Calculated properties

Compound; Symmetry; System; experimental value; Theory; Remark; Result
trigonal SnGeSi; P3m1; bismuth dopant on a germanium site (next to 3 Ge and 1 Sn), site fraction 1/8; -; r2SCAN+D3(BJ); doubtful: it includes the strain energy of another functional's geometry; substitution energy 0.85 eV
eta-AuSn4; Ccce; -; AuSn4 (η, Aea2): formation enthalpy = -38.7 kJ/mol (273 K); r²SCAN; doubtful: it includes the strain energy of another functional's geometry; energy of formation 0.02 eV/atom
monoclinic InAl6; C2/m; -; -; PET-OMAD-S (machine-learned potential); -; lowest optical phonon at the zone centre (negative if imaginary) 55.18 cm⁻¹
trigonal Ga3AlN3P; P3m1; neutral nitrogen vacancy (site 3 of 3), 32-site supercell; -; GGA-PBEsol; -; density of states within about 0.4 eV of the Fermi level 0.119 states/eV per atom
cubic Ag3Pb; Fm-3m; -; -; r²SCAN; doubtful: the cell and its end members may not have kept one structure; energy of mixing from Pb and Ag in the Im-3m structure 63.07 meV/atom
orthorhombic Ge2SnSiO8; Immm; -; -; GGA-PBEsol; -; energy of formation -1.94 eV/atom
vacancy-ordered double perovskite Cs2SnCl6; Fm-3m; -; optical gap = 4.53 eV (powder, diffuse reflectance); HSE06@PBE; -; calculated smallest direct gap 4.029 eV
TiSiO4; Cmmm; (100) surface, 9.4 Å film; -; MACE-MPA-0+D3(BJ) (machine-learned potential); -; surface energy 1.17 J/m2
α-quartz germanium oxide (0001); P3121; 5.7 Å thick film; bulk GeO2 (hexagonal, quartz type, P3121): band gap = 6.6 eV; PBE0@PBE; -; calculated band gap 4.65 eV
tetragonal Hg5Se4Te; I-4m2; -; -; Stillinger-Weber (force field); -; volume 29.2 Å³/atom
zinc-blende cuprous chloride (110); F-43m; 5.8 Å thick film; -; HSEsol; doubtful: the cells may differ in a second way, such as a distortion that only some of them made, so their differences needn't come from the stated change; electron affinity 3.69 eV
osbornite (titanium mononitride); -; neutral interstitial oxygen, 32-site supercell; -; GGA-PBEsol; doubtful: the k-mesh, or the interpolation on it, may be too coarse; density of states within about 0.4 eV of the Fermi level 0.409 states/eV per atom
chalcopyrite-type ZGP; -; -; a = 5.465 Å, density = 4.17 g/cm³ (chalcopyrite); GGA-PBE; -; "lattice constant a 5.504 Å; lattice constant c 10.85 Å; density 4.038 g/cm³; mean distance to the nearest neighbour 2.368 Å; shortest distance between two atoms 2.363 Å"
monoclinic MgCdZn4O6; P2/m; neutral oxygen vacancy (site 3 of 4), 24-site supercell; -; GGA-PBEsol; -; "calculated widest gap near the Fermi level 0.314 eV; calculated gap between filled and empty levels 0.314 eV"
wurtzite CdTe; P63mc; -; CdTe (F-43m): volume = 34.01 Å³/atom (diffraction); bond-order (force field); -; volume 34.1 Å³/atom
orthorhombic W2MoSi6; Fmmm; arsenic dopant on a silicon site (next to 1 Mo, 5 Si and 4 W), site fraction 1/18; -; GGA-PBE; doubtful: it includes the strain energy of another functional's geometry; substitution energy 1.19 eV
Al4P2AsSb; Cm; (010) surface, 6.1 Å film; -; PET-OMAD-S (machine-learned potential); -; surface energy 0.80 J/m2
trigonal SnSSe; P3m1; isolated sheet, 3 ML; -; PBE+D3(BJ); -; "mean distance to the nearest neighbour 2.644 Å; height between the outermost atoms 14.94 Å; mean spacing of the layers 5.928 Å"
orthorhombic CoPtAuCu (110); Pmm2; 6.7 Å thick film; -; GGA-PBE; -; "mean distance to the nearest neighbour 2.603 Å; distance between the film's outermost nuclei 4.620 Å; shortest distance between two atoms 2.536 Å"
tetragonal YSi2TaO8; I-4m2; neutral silicon vacancy (site 1 of 2), 36-site supercell; -; GGA-PBE; -; "calculated widest gap near the Fermi level 1.987 eV; calculated gap between filled and empty levels 1.987 eV"
tetragonal Ba2SrCaTi4O12; I4/mmm; -; -; vdW-DF-cx; doubtful; hole mass (harmonic mean over directions) 1.116 m_e
rhombohedral silver bismuth selenide; R-3m; -; -; MS2; -; calculated gap between filled and empty levels 0.170 eV
BiSbSeTe2; -; neutral Te vacancy (next to 3 Sb) in a sheet, 35-atom cell; -; PBE+D3(BJ); -; ionization energy 4.68 eV
tetragonal Fe2Mn (001); I4/mmm; 21.1 Å thick film; -; MEAM (force field); -; surface energy 2.30 J/m2
trigonal Al2PAs; P3m1; neutral interstitial hydrogen, 48-site supercell; -; HSE; doubtful; "net spin moment of the cell 0.500 μB; largest spin moment on one atom 0.021 μB"
A15 niobium-germanium; -; bismuth dopant on a germanium site, dopant: Bi, 25%; -; GGA-PBEsol; doubtful; density of states within about 0.4 eV of the Fermi level 0.887 states/eV per atom
trigonal VWSi2C4; P3m1; neutral silicon vacancy (site 2 of 2), 32 atoms per supercell, pure elements as reference; -; GGA-PBE; -; defect formation energy 3.83 eV
ZrTiSi4; Amm2; -; -; GGA-PBEsol; -; "lattice constant a 3.607 Å; lattice constant b 3.593 Å; lattice constant c 14.00 Å; density 4.601 g/cm³; mean distance to the nearest neighbour 2.527 Å; shortest distance between two atoms 2.401 Å"
cubic SrLi3; Fm-3m; -; -; GGA-PBEsol; -; energy of formation 0.07 eV/atom
monoclinic SnMoSSe3; Cm; isolated sheet, 2 ML; -; PBE+D3(BJ); -; cleavage energy 0.48 J/m2
hexagonal MoSeTe; P-6m2; chromium dopant on a molybdenum site (next to 6 Se), site fraction 1/8; -; rev-vdW-DF2; doubtful; "lattice constant a 3.408 Å; lattice constant c 13.49 Å; mean distance from the doped site to its 6 nearest neighbours 2.491 Å; change in volume per atom -0.833 %"
trigonal SrGa2H2 (11-20); P-3m1; 6.7 Å thick film; -; GGA-PBE; -; work function 3.54 eV